First-principles data

[DFT-LDA] rock-salt ZrB: V/N = 14.0 Å3/atom
[GGA-PBE] HfTa2CN2 (P3m1): V/N = 11.3 Å3/atom
[GGA-PBEsol] ordered Ga0.5Al0.5P (P-4m2): V/N = 20.3 Å3/atom
[GGA-PBEsol] In2GaN3 (Immm): V/N = 11.6 Å3/atom
[GGA-PBE] antifluorite Li2Se, -1% uniaxial strain along [111]: V/N = 18.1 Å3/atom [measured: unstrained Li2Se (Fm-3m): volume 18.05 Å³/atom (diffraction)]
[GFN1-xTB (tight binding)] wurtzite BP: V/N = 12.0 Å3/atom [measured: BP (F-43m): volume 11.68 Å³/atom (diffraction)]
[MACE-MPA-0 (machine-learned potential)] CuRu3 (P-6m2): V/N = 13.5 Å3/atom
[WC] B1 SrSe: V/N = 29.7 Å3/atom [measured: volume 30.23 Å³/atom (diffraction)]
[GGA-PBEsol] K4H3F (Pm-3m): V/N = 20.5 Å3/atom
[GGA-PBEsol] rock-salt HfC (Fm-3m): V/N = 12.2 Å3/atom
[PET-OMat-S (machine-learned potential)] fluorite-type CoSi2 (Fm-3m), at 4 GPa: V/N = 12.6 Å3/atom [measured: CoSi2 (Fm-3m) at ambient pressure: volume 12.87 Å³/atom (diffraction)]
[MACE-MPA-0 (machine-learned potential)] D022 VAl3, +1% biaxial strain in the (001) plane: V/N = 14.5 Å3/atom